DFT results

1. Li3NiIrO5 (space group P-1): PBE+U a 5.132 Å, lattice constant b 5.905 Å, unit-cell edge length c 6.683 Å
2. W2MoSi6 (space group C222), -1.2% biaxial strain in the (010) plane: LDA a 4.506 Å, lattice constant b 7.960 Å, unit-cell edge length c 6.489 Å, density ρ 9.018 g/cm^3, nearest-neighbor distance averaged over all atoms 2.519 Å, shortest Si–X distance (X in the first shell) 2.512 Å
3. YSbTe$_4$ (space group P-6m2): PBE a 4.359 Å, unit-cell edge length c 12.42 Å, density ρ 5.861 g/cm^3, nearest-neighbor distance averaged over all atoms 3.090 Å, shortest Te–X distance (X in the first shell) 3.051 Å, longest Te bond length in the first coordination shell 3.129 Å
4. LiPSe$_2$ (space group Cc): PBE a 12.33 Å, lattice constant b 5.580 Å, unit-cell edge length c 5.533 Å, density ρ 3.691 g/cm^3, nearest-neighbor distance averaged over all atoms 2.399 Å, β (conventional cell) 112.2 degrees
5. tetragonal CaTiO$_3$ perovskite, -2.4% biaxial strain in the (001) plane: r²SCAN a 5.243 Å, unit-cell edge length c 7.921 Å, density ρ 4.146 g/cm^3, nearest-neighbor distance averaged over all atoms 2.027 Å, shortest Ti–X distance (X in the first shell) 1.914 Å, longest Ti bond length in the first coordination shell 1.980 Å; vs measured: unstrained CaTiO3 (I4/mcm): a = 5.498, c = 7.783 Å (298 K, diffraction); unstrained CaTiO3 (perovskite, Pnma): density 4.044 g/cm³ (at STP)
6. Mg$_2$ZnO$_3$ (space group I4/mmm): PBEsol a 2.996 Å, unit-cell edge length c 12.68 Å, density ρ 4.728 g/cm^3, nearest-neighbor distance averaged over all atoms 2.105 Å, shortest O–X distance (X in the first shell) 2.098 Å, longest O bond length in the first coordination shell 2.132 Å
7. Sr2MnTl2O6 (space group I4/mmm): PBE+U a 3.843 Å, unit-cell edge length c 22.38 Å
8. Fe4DyGe2 (space group P42/mnm): PBE a 7.223 Å, unit-cell edge length c 3.801 Å; vs measured: a = 7.303, c = 3.865 Å (ZrFe4Si2 type)